Simulation summary

1. BiRhSm [F-43m]: PBE average volume per atom 25.7 Å³/atom
2. RbLuO2 [R-3m]: PBE ΔEf -2.65 eV per atom
3. Na3Ni10O20 [P2/m]: r2SCAN+rVV10 ΔEf -1.18 eV per atom
4. Au₂KP₃ [C2/c]: HSE06 calculated minimum direct band gap 1.52 eV
5. CPV₂ MAX phase: PBE mass density 5.41 g/cm^3, energy above the convex hull of competing phases -17 meV per atom, cohesion energy 6.24 eV per atom, total density of states (TDOS) at EF 0.47 per eV per atom; vs measured: density 5.38 g/cm³
6. F₈Fe₃ [Cmmm]: r2SCAN+U ΔEf -2.54 eV per atom
7. GdLaPb [P6₃/mmc]: r²SCAN mass density 8.72 g/cm^3, energy above the convex hull of competing phases 36 meV per atom, cohesion energy 4.21 eV per atom, total density of states (TDOS) at EF 0.36 per eV per atom
8. Cu₂IrLi₂O₆ [C2/m]: r2SCAN linear response spin-wave velocity vsw from linear-response theory 42.8 km s⁻¹
9. Li₂O₂ [P-6m2]: r²SCAN average volume per atom 8.2 Å³/atom; vs measured: Li2O2 (P63/mmc): volume 8.47 Å³/atom (diffraction)
10. F₆HfNb [Fm-3m]: r²SCAN maximum atomic magnetic moment μ_max 1.58 μ_B, magnetization 0.00 T, energy by which FM order is favored over the best competing order -10 meV per magnetic atom
11. F₆LuTl [P-6]: an optimally tuned hybrid (PBE-based) spread of the Wannier function used for tuning 0.33 Å²
12. paraelectric P₂S₆Sn₂: r2SCAN+rVV10 mass density 3.55 g/cm^3, energy above the convex hull of competing phases -23 meV per atom, cohesion energy 3.67 eV per atom; vs measured: P2S6Sn2 (monoclinic, second modification): density 3.6 g/cm³